DFT results

When Fe3TeO6 in R3 is calculated with CHGNet 0.3.0 (machine-learned potential), the C44 is 27.18 GPa, the Hill-averaged Poisson ratio is 0.391, the longitudinal sound velocity v_l (polycrystalline) is 5.125 km/s, the transverse acoustic velocity v_T in polycrystalline form is 2.167 km/s and the Debye temperature (elastic) is 320.7 K.
When orthorhombic Ca2SnSb in No. 38 (biaxially strained by +0.8% in the (010) plane) is calculated with revTPSS, the electronic DOS in a window of about ±0.2 eV centered on the Fermi energy is 0.558 states/eV per atom and the avg. Fermi velocity v_F is 4.937 10⁵ m/s.
We ran r2SCAN+D3(BJ) on trigonal ordered Sn0.5Ge0.5S2 in No. 156 and found that its E_form is -0.43 eV per atom.
We ran PBEsol on GaAl2N3 in Cmc21 (-1.6% biaxial strain in the (001) plane) and found that its longest Ga–X distance (X = first-shell neighbor) is 1.946 Å and its out-of-plane strain ε_⊥ for the (001) orientation is 0.849 %.
We ran PBEsol on tetragonal ordered Zr0.5Ti0.5Se2 in No. 119 (ε_[100] = +3%, uniaxial) and found that its c lattice constant is 10.41 Å, its theoretical density is 5.267 g cm⁻³, its mean nearest-neighbour distance is 2.552 Å, its shortest Ti nearest-neighbour distance is 2.506 Å, its longest Ti–X distance (X = first-shell neighbor) is 2.668 Å and its average lateral strain is -0.517 %.
We ran PET-MAD-S 1.6 (machine-learned potential) on orthorhombic VWMoSi6 in No. 42 and found that its VRH shear modulus G is 170.7 GPa and its E_Hill is 394.8 GPa.
When CuZr in Pm-3m is calculated with PET-OMat-S (machine-learned potential), the E_form is -0.12 eV per atom.
We ran PBE+D3(BJ) on hexagonal NbMoSe2Te2 in No. 187 and found that its E_form is -0.50 eV per atom.
When Cs2Mn3ZrF12 in R-3m is calculated with r2SCAN, the maximum site-projected spin moment is 4.620 μB.
We ran rev-vdW-DF2 on trigonal SnReS2Se2 in No. 156 (biaxially strained by +0.5% in the (0001) plane) and found that its electronic DOS in a window of about ±0.2 eV centered on the Fermi energy is 0.506 states/eV per atom, its strain energy E_s is 0.492 meV per atom and its ⟨σ_∥⟩ (tension positive) is 0.839 GPa.
We ran SevenNet-0 (machine-learned potential) on cesium silver bismuth chloride double perovskite and found that its atomic volume is 32.9 Å³/atom. In the lab, it shows a volume of 31.43 Å³/atom (293 K, diffraction).
We ran revPBE on orthorhombic Bi2FeAlO6 in No. 25 (biaxially strained by +2% in the (001) plane) (remark: not the ground state) and found that its maximum site-projected spin moment is 3.446 μB.
When hexagonal Co3Ge2 in No. 187 (uniaxially strained by +1.5% along [0001], zero transverse strain) is calculated with PBEsol, the electronic DOS in a window of about ±0.2 eV centered on the Fermi energy is 0.990 states/eV per atom, the electron spin polarization in an energy window around E_F is -35.29 %, the maximum site-projected spin moment is 0.818 μB, the strain energy E_s is 3.014 meV per atom and the axial stress under uniaxial loading (tensile positive) is 5.125 GPa.
When monoclinic ordered Al0.25Sc0.5Ga0.25N in No. 12 is calculated with PET-OMAD-S (machine-learned potential), the E_form is -1.39 eV per atom.
When monoclinic HfSSe in No. 10 (biaxially strained by -3% in the (100) plane) is calculated with PBE+D3(BJ), the longest Se–X distance (X = first-shell neighbor) is 2.639 Å and the out-of-plane strain ε_⊥ for the (100) orientation is 1.026 %.
We ran LDA on orthorhombic ordered W0.25Mo0.75Se2 in No. 44 and found that its atomic volume is 19.8 Å³/atom.
When rock-salt hafnium carbide in No. 225 is calculated with PBEsol, the atomic volume is 12.3 Å³/atom.
We ran revPBE on trigonal CuAl2 (copper dialuminide) in No. 164 and found that its electronic DOS in a window of about ±0.2 eV centered on the Fermi energy is 0.276 states/eV per atom and its avg. Fermi velocity v_F is 9.556 10⁵ m/s.
We ran PBE on La2FeBiO6 in R-3 (remark: not the ground state) and found that its lowest q = 0 optical phonon frequency ν_opt (minus sign if imaginary) is 81.67 1/cm.
When VPtS2Se2 in C2/m (+2% uniaxial strain along [001]) is calculated with PBE+D3(BJ), the electronic DOS in a window of about ±0.2 eV centered on the Fermi energy is 0.387 states/eV per atom, the electron spin polarization in an energy window around E_F is 60.52 %, the maximum site-projected spin moment is 1.123 μB, the strain energy E_s is 2.234 meV per atom and the axial stress under uniaxial loading (tensile positive) is 1.887 GPa.
We ran PBEsol on monoclinic TiV2NbO8 in No. 6 (biaxially strained by -2% in the (010) plane) and found that its longest V–X distance (X = first-shell neighbor) is 1.993 Å and its out-of-plane strain ε_⊥ for the (010) orientation is 1.199 %.
We ran LDA on Al3Nb3N8 in P-6 and found that its E_form is -1.22 eV per atom.
When orthorhombic ordered TlCl0.5I0.5 in No. 38 is calculated with rev-vdW-DF2, the atomic volume is 35.5 Å³/atom.
We ran PET-OMat-S (machine-learned potential) on orthorhombic FePtNi2 in No. 51 (biaxially strained by +3% in the (100) plane) and found that its strain energy E_s is 24.90 meV per atom and its ⟨σ_∥⟩ (tension positive) is 10.37 GPa.